Calculated properties

Ga3AsSb2 (I-4m2) by r2SCAN -> computed Eg (direct) 0.284 eV
normal spinel magnesium orthostannate by PBE0 -> computed Eg (direct) 4.241 eV
GeSi2N4 (P21/m), +2% uniaxial strain along [010] by PBE+D3(BJ) -> computed Eg (direct) 3.912 eV
tin(IV) fluoride (I4/mmm), +0.8% biaxial strain in the (001) plane by rev-vdW-DF2 -> computed Eg (direct) 3.234 eV
ordered Ge0.75Si0.25O2 (P2), -1% biaxial strain in the (001) plane by PBE0@PBE -> computed Eg (direct) 5.426 eV
HfSiC2 (P63mc) by WC -> computed Eg (direct) 1.056 eV
ordered Hf0.5Zr0.5O2 (Cmmm) by r2SCAN -> computed Eg (direct) 4.201 eV
ordered Hg0.5Zn0.5Te (P3m1) by PBE0 -> computed Eg (direct) 1.269 eV
Cd3S2Se (P3m1), -1% uniaxial strain along [0001] by HSE06@PBE -> computed Eg (direct) 1.507 eV
indium monoselenide, two-dimensional (2D) nanosheet by HSE06@PBE -> computed Eg (direct) 2.721 eV
BaHfS3 (P4mm), on the lattice of SrHfS3 by TPSS -> computed Eg (direct) 1.173 eV
Li2TaNbO6 (R3), +0.8% uniaxial strain along [1-100] by PBEsol -> computed Eg (direct) 3.489 eV
rutile (titanium dioxide) by WC -> computed Eg (direct) 1.823 eV [experiment: smallest direct gap = 3.2 eV (rutile)]
ordered SnS0.5Se1.5 (P3m1) by HSEsol -> computed Eg (direct) 1.515 eV
InGa4AlN6 (P3m1) by PBE0@PBE -> computed Eg (direct) 2.755 eV
LiO4Br, two-dimensional (2D) nanosheet by LDA -> computed Eg (direct) 3.231 eV
Ge2SSe3 (C2), +1.6% uniaxial strain along [001], other dimensions held by HSE06@PBE -> computed Eg (direct) 2.717 eV
Sc2GaN3 (I4/mmm) by PBEsol -> computed Eg (direct) 0.377 eV
2H-zinc sulfide, +1% uniaxial strain along [0001] by PBEsol -> computed Eg (direct) 2.099 eV [experiment: unstrained ZnS (2H, P63mc): band gap = 3.91 eV (2 K, gap at Gamma)]
CSi2O6 (C2) by HSE03 -> computed Eg (direct) 8.257 eV
K2CdF2I2 (P4/mmm) by r2SCAN+rVV10 -> computed Eg (direct) 3.209 eV
yttrium orthoaluminate (R-3c), +2.25% biaxial strain in the (0001) plane by HSE06@PBE -> computed Eg (direct) 6.689 eV
Ba3SrTa2O9 (P-3m1), -0.8% biaxial strain in the (11-20) plane by AM05 -> computed Eg (direct) 3.506 eV
ZrHf3S8, sheet by HSE06 -> computed Eg (direct) 2.073 eV
cadmium sulfide (F-43m), on the lattice of CdSe by GW (G0W0@PBE) -> computed Eg (direct) 1.351 eV [experiment: unstrained CdS (P63mc): band gap = 2.4 eV (bulk)]
MgZn5O6 (P31m), -2.25% biaxial strain in the (0001) plane by HSE06@PBE -> computed Eg (direct) 2.851 eV
YGaN2 (R-3m) by WC -> computed Eg (direct) 1.912 eV
InGaAl2P4 (Cm), -3% biaxial strain in the (001) plane by HSE06@PBE -> computed Eg (direct) 2.385 eV
ScGaO3 (Cm) by PBEsol -> computed Eg (direct) 3.066 eV
γ-In2S3 (P-3m1), +1% biaxial strain in the (0001) plane by PBEsol -> computed Eg (direct) 0.979 eV [experiment: unstrained In2S3 (β, tetragonal, spinel type, I41/amd): smallest direct gap = 2.03 eV]
Ge4SnSiN8 (R3m), +1% biaxial strain in the (0001) plane by r2SCAN -> computed Eg (direct) 1.998 eV
cubic cadmium fluoride, at 4 GPa by PBE+D3 -> computed Eg (direct) 3.607 eV [experiment: CdF2 (Fm-3m) at ambient pressure: smallest direct gap = 8.4 eV]